First-principles data

According to vdW-DF3-opt1, HfSe2Te2Zr [P-3m1] (-1% (0001) biaxial strain) has a density of states N(E) averaged over approximately EF ± 0.2 eV of 0.270 states/eV per atom, an E(ε) − E(0) of 1.909 meV/atom and an average of the two in-plane principal stresses (tension taken as positive) of -1.032 GPa.
According to HSE06, Au2BaMg [R-3m] has a density of states N(E) averaged over approximately EF ± 0.2 eV of 0.429 states/eV per atom and a mean carrier speed at the Fermi energy of 7.144 10⁵ m/s.
According to WC, AlGa2Hf [I4/mmm] (in the TaGa2Al lattice) has a density of states N(E) averaged over approximately EF ± 0.2 eV of 0.272 states/eV per atom and a mean carrier speed at the Fermi energy of 7.248 10⁵ m/s.
According to LDA, rock-salt NTi [Fm-3m] ([001], [110] shear strain component = +3.6%) has a density of states N(E) averaged over approximately EF ± 0.2 eV of 0.414 states/eV per atom and a mean carrier speed at the Fermi energy of 7.061 10⁵ m/s.
At the PBEsol level, Hf4AuGeN2 [P-6m2] shows a density of states N(E) averaged over approximately EF ± 0.2 eV of 0.354 states/eV per atom, a shear modulus (VRH average) of 90.42 GPa, a modulus of elasticity (Hill average) of 233.8 GPa, a C11 of 288.3 GPa, a C12 of 124.2 GPa and a C13 of 137.0 GPa.
According to r2SCAN+rVV10, Co3Ti4W [P4/mmm] has a density of states N(E) averaged over approximately EF ± 0.2 eV of 0.899 states/eV per atom.
According to PBEsol, Ru2Si [I4/mmm] (in the Pt2Si lattice) has a density of states N(E) averaged over approximately EF ± 0.2 eV of 1.247 states/eV per atom, a mean carrier speed at the Fermi energy of 4.580 10⁵ m/s, a direction-averaged Drude plasma frequency of 7.284 eV, an in-plane Drude plasma frequency of 7.518 eV, a ħω_p,c of 6.794 eV and a bulk resistivity × MFP, directional mean of 5.111 10⁻¹⁶ Ω m².
At the rev-vdW-DF2 level, PtSnTe3S [P3m1] (+1% uniaxial strain along [11-20], other dimensions held) shows a density of states N(E) averaged over approximately EF ± 0.2 eV of 0.499 states/eV per atom, an E(ε) − E(0) of 0.838 meV/atom and an axial stress under uniaxial loading (tensile positive) of 0.983 GPa.
According to r2SCAN+SOC, CoPbTi2 [F-43m] has a density of states N(E) averaged over approximately EF ± 0.2 eV of 0.251 states/eV per atom, a largest on-site spin moment of 1.444 μ_B and a highest atom-resolved orbital moment mL in absolute value of 0.015 μ_B.
At the r2SCAN level, Co7Cu [Fm-3m] shows a density of states N(E) averaged over approximately EF ± 0.2 eV of 0.869 states/eV per atom, a spin polarization around the Fermi energy of -68.29 % and a largest on-site spin moment of 1.932 μ_B.
At the r2SCAN level, NbPSi [P4/nmm] ([001], [110] shear strain component = +4.5%) shows a density of states N(E) averaged over approximately EF ± 0.2 eV of 0.177 states/eV per atom, an E(ε) − E(0) of 4.108 meV/atom and a shearing stress (τ) of 2.778 GPa.
At the HSE06 level, In2PdRh [Fm-3m] shows a density of states N(E) averaged over approximately EF ± 0.2 eV of 0.400 states/eV per atom and a mean carrier speed at the Fermi energy of 8.729 10⁵ m/s.
At the LDA level, C2Ge3Si3 [Pmm2] shows a density of states N(E) averaged over approximately EF ± 0.2 eV of 0.075 states/eV per atom.
According to LDA, CGe3Si [Imm2] has a density of states N(E) averaged over approximately EF ± 0.2 eV of 0.044 states/eV per atom.
According to HSE06, Rh5Ti [Cmmm] has a density of states N(E) averaged over approximately EF ± 0.2 eV of 0.692 states/eV per atom, a shear modulus (VRH average) of 147.3 GPa, a modulus of elasticity (Hill average) of 373.5 GPa, an isotropic Poisson ratio (VRH) of 0.268, a polycrystalline P-wave velocity of 6.394 km/s and a transverse sound velocity vt of the polycrystalline aggregate of 3.601 km/s.
According to HSE06, L10 FePt [P4/mmm] has a density of states N(E) averaged over approximately EF ± 0.2 eV of 0.425 states/eV per atom, a spin polarization around the Fermi energy of -49.62 % and a largest on-site spin moment of 3.515 μ_B. When it is measured, the ordered moment is 2.8 μB (for Fe, by neutron diffraction, on a bulk sample).
At the HSE06 level, InPtZn2 [I-4m2] shows a density of states N(E) averaged over approximately EF ± 0.2 eV of 0.141 states/eV per atom.
According to r2SCAN, CsCl-type AlRu has a density of states N(E) averaged over approximately EF ± 0.2 eV of 0.760 states/eV per atom, a mean carrier speed at the Fermi energy of 5.822 10⁵ m/s, a shear modulus (VRH average) of 118.4 GPa, a modulus of elasticity (Hill average) of 302.0 GPa, a C11 of 351.2 GPa and a C12 of 159.7 GPa. When it is measured, the shear modulus is 106 GPa (polycrystal, experimental column of Table 8) and the Young's modulus is 267 GPa (B2).
According to r2SCAN, Si6V2W [C222] has a density of states N(E) averaged over approximately EF ± 0.2 eV of 0.419 states/eV per atom, a shear modulus (VRH average) of 170.0 GPa, a modulus of elasticity (Hill average) of 399.3 GPa, an isotropic Poisson ratio (VRH) of 0.174, a polycrystalline P-wave velocity of 8.121 km/s and a transverse sound velocity vt of the polycrystalline aggregate of 5.101 km/s.
According to rVV10, TaF4 [I4/mmm] (-3% biaxial strain in the (001) plane) has a density of states N(E) averaged over approximately EF ± 0.2 eV of 0.585 states/eV per atom, an E(ε) − E(0) of 26.14 meV/atom and an average of the two in-plane principal stresses (tension taken as positive) of -11.70 GPa.
At the optB88-vdW level, InIr2Y2 [Immm] (+3% (100) biaxial strain) shows a density of states N(E) averaged over approximately EF ± 0.2 eV of 0.686 states/eV per atom.
According to LDA, N2S6V [R3] (remark: doubtful: this method may have relaxed the cell to another structure than the given one) has a density of states N(E) averaged over approximately EF ± 0.2 eV of 0.392 states/eV per atom.
At the rev-vdW-DF2 level, NiRu2Sc3 [Cmmm] shows a density of states N(E) averaged over approximately EF ± 0.2 eV of 0.467 states/eV per atom.
According to rev-vdW-DF2, Al4MoW [Cmmm] has a density of states N(E) averaged over approximately EF ± 0.2 eV of 0.862 states/eV per atom.
According to WC, BaCuPtZn [R3m] has a density of states N(E) averaged over approximately EF ± 0.2 eV of 0.439 states/eV per atom.
According to LAK, BaSe2Te [P4mm] (+2% (001) biaxial strain) (remark: doubtful: the k-points may have missed a band edge, or a crossing of bands) has a density of states N(E) averaged over approximately EF ± 0.2 eV of 0.057 states/eV per atom.
At the LAK level, Al4BP4Sb [R3m] (pressurized to 3 GPa) shows a density of states N(E) averaged over approximately EF ± 0.2 eV of 0.082 states/eV per atom.
At the r2SCAN level, AlCu4Ta [F-43m] shows a density of states N(E) averaged over approximately EF ± 0.2 eV of 0.842 states/eV per atom.
According to r2SCAN, Al5P3BiSb [R3m] (+5.4% shear strain between [1-100] and [0001]) has a density of states N(E) averaged over approximately EF ± 0.2 eV of 0.050 states/eV per atom, an E(ε) − E(0) of 6.885 meV/atom and a shearing stress (τ) of 1.648 GPa.
At the PBEsol level, Ag4Rh [I4/m] (-1.2% uniaxial deformation along [001]) shows a density of states N(E) averaged over approximately EF ± 0.2 eV of 0.480 states/eV per atom, an E(ε) − E(0) of 0.531 meV/atom and an axial stress under uniaxial loading (tensile positive) of -0.853 GPa.
At the r2SCAN+rVV10 level, Cu2Sb-type AlGeMn [P4/nmm] (+2% biaxial strain parallel to (110), zero out-of-plane strain) shows a density of states N(E) averaged over approximately EF ± 0.2 eV of 0.363 states/eV per atom, a spin polarization around the Fermi energy of 42.59 %, a largest on-site spin moment of 2.741 μ_B, an E(ε) − E(0) of 10.91 meV/atom and an average of the two in-plane principal stresses (tension taken as positive) of 5.328 GPa. When unstrained AlGeMn (P4/nmm) is measured, the ordered moment is 1.4 μB (powder, for Mn, neutron diffraction).
According to HISS, Nb5Al3 [Cmmm] (on the lattice of Nb5In3) has a density of states N(E) averaged over approximately EF ± 0.2 eV of 0.507 states/eV per atom.